| Compound | Space group | System | Theory | Remark | Highest-frequency Γ mode without LO–TO splitting [cm-1] | lab value |
|---|---|---|---|---|---|---|
| Ga3AlNSb3 | P3m1 | - | SevenNet-l3i5 (machine-learned potential) | without LO-TO splitting | 530 | - |
| In2 S1 Se1 | - | 2D form, in-plane ε$_{xx}$ = ε$_{yy}$ = +1% | SevenNet-0 (machine-learned potential) | without LO-TO splitting | 263 | - |
| tetragonal Al2 Ga1 In1 N4 | P-42m, No. 111 | - | DFT-PBEsol | without LO-TO splitting | 667 | - |
| hexagonal Ag3 Cu3 Sn2 | P-6m2, No. 187 | - | MACE-MPA-0 (machine-learned potential) | without LO-TO splitting | 163 | - |
| marcasite-type ruthenium ditelluride | Pnnm, No. 58 | ε_[100] = +3.6%, uniaxial | PET-MAD-S 1.6 (machine-learned potential) | without LO-TO splitting | 216 | unstrained RuTe2 (Pa-3): highest zone-centre phonon 247 cm⁻¹ (single crystal, 80 K, far-infrared reflectance peak) |
| trigonal platinum disulfide | P-3m1, No. 164 | - | MACE-MPA-0+D3(BJ) (machine-learned potential) | doubtful: it relaxed to a cell whose proportions differ from the given one's by over 8%; without LO-TO splitting | 325 | PtS2 (P-3m1): highest zone-centre phonon 343 cm⁻¹ (film, Raman) |
| 2H-silicon | - | under biaxial strain of -2.25% in the (0001) plane, other dimensions fixed | revPBE | without LO-TO splitting | 519 | unstrained Si (4-layer polytype, P63/mmc): highest zone-centre phonon 516 cm⁻¹ (powder, Raman at room temperature) |
| ReTe2 | - | sheet | PW91 | without LO-TO splitting | 219 | - |